First-principles data

AlB2-type TiB2, uniaxial strain ∥ [1-100]: -2.4% by DFT-r2SCAN -> mean atomic volume 8.4 Å^3/atom; vs observed: unstrained TiB2 (P6/mmm): volume 8.59 Å³/atom (diffraction)
cubic Sr2ClF3 [Pn-3m] by DFT (LDA) -> mean atomic volume 18.5 Å^3/atom
tetragonal In2PN [P-4m2] by PET-OMAD-S (machine-learned potential) -> mean atomic volume 20.0 Å^3/atom
hexagonal MoP [P-6m2] by PET-OMAD-S (machine-learned potential) -> mean atomic volume 14.1 Å^3/atom; vs observed: volume 14.35 Å³/atom (diffraction)
rhombohedral LiNCO [R3m] by DFT (LDA) -> mean atomic volume 9.9 Å^3/atom
zinc-blende InP [F-43m], -1% uniaxial strain along [111] by DFT (LDA) -> mean atomic volume 25.0 Å^3/atom; vs observed: unstrained InP (F-43m): volume 25.27 Å³/atom (diffraction)
delta-TiCu [P4/mmm] by PW91 -> mean atomic volume 14.2 Å^3/atom; vs observed: volume 14.08 Å³/atom (diffraction)
hexagonal SrB2 [P6/mmm] by r2SCAN+D3(BJ)-ATM -> mean atomic volume 13.8 Å^3/atom
tetragonal Zn2SSe [P-4m2], (001) in-plane biaxial strain of +4.5% by r2SCAN+D3(BJ) -> mean atomic volume 21.3 Å^3/atom
trigonal Ga3NP2 [P3m1] by DFT-PBEsol -> mean atomic volume 17.1 Å^3/atom
body-centered cubic Li, (001) in-plane biaxial strain of +0.8% by DFT (LDA) -> mean atomic volume 18.8 Å^3/atom; vs observed: unstrained Li (Im-3m): volume 21.05 Å³/atom (20 K, diffraction)
B1 InSe by WC -> mean atomic volume 25.3 Å^3/atom